1T-HfTe2
functional: r2SCAN+D3(BJ)
cell length a: 3.972 angstrom
cell length c: 6.765 angstrom
ρ_calc: 7.790 g/cc
nearest-neighbor distance averaged over all atoms: 2.881 angstrom
smallest first-neighbour distance of hafnium: 2.881 angstrom
longest Hf–X distance (X = first-shell neighbor): 2.881 angstrom
experimental value: a = 3.95, c = 6.66 Å (hexagonal)

Al4P3Sb (space group No. 38), uniaxially strained by -1.2% along [100]
functional: DFT-r2SCAN
cell length a: 3.943 angstrom
b: 7.999 angstrom
cell length c: 11.36 angstrom
ρ_calc: 2.990 g/cc
nearest-neighbor distance averaged over all atoms: 2.404 angstrom
smallest first-neighbour distance of phosphorus: 2.358 angstrom

Si3C (space group No. 31)
functional: DFT-PBEsol
cell length a: 3.352 angstrom
b: 5.769 angstrom
cell length c: 6.045 angstrom
ρ_calc: 2.735 g/cc
nearest-neighbor distance averaged over all atoms: 1.920 angstrom
smallest first-neighbour distance of silicon: 1.901 angstrom

SrPt5 (space group P6/mmm)
functional: DFT-r2SCAN
cell length a: 5.449 angstrom
cell length c: 4.359 angstrom
ρ_calc: 15.75 g/cc
nearest-neighbor distance averaged over all atoms: 2.764 angstrom
smallest first-neighbour distance of strontium: 3.146 angstrom
longest Sr–X distance (X = first-shell neighbor): 3.489 angstrom
experimental value: a = 5.39, c = 4.37 Å (quoted from Pearson's handbooks), density = 16.14 g/cm³ (Cu5Ca type)

CaMg2Ga2N4 (space group Cm)
functional: DFT-r2SCAN
cell length a: 11.35 angstrom
b: 3.291 angstrom
cell length c: 8.157 angstrom
ρ_calc: 4.200 g/cc
nearest-neighbor distance averaged over all atoms: 2.034 angstrom
lattice parameter β (conventional cell): 132.5 deg

full-Heusler Ba2AuSb
functional: DFT-r2SCAN
cell length a: 8.265 angstrom
ρ_calc: 6.980 g/cc
nearest-neighbor distance averaged over all atoms: 3.579 angstrom
shortest Au–X distance (X any atom): 3.579 angstrom

CdMgS2 (space group No. 31), uniaxially strained by +2.4% along [001]
functional: DFT-r2SCAN
cell length a: 4.039 angstrom
b: 8.075 angstrom
cell length c: 5.903 angstrom
ρ_calc: 3.464 g/cc
nearest-neighbor distance averaged over all atoms: 2.475 angstrom
smallest first-neighbour distance of sulfur: 2.449 angstrom

GaAl3N4 (space group No. 12), -1% (001) biaxial strain
functional: DFT-r2SCAN
cell length a: 9.484 angstrom
b: 2.859 angstrom
cell length c: 5.027 angstrom
ρ_calc: 5.106 g/cc
nearest-neighbor distance averaged over all atoms: 2.011 angstrom
smallest first-neighbour distance of nitrogen: 1.996 angstrom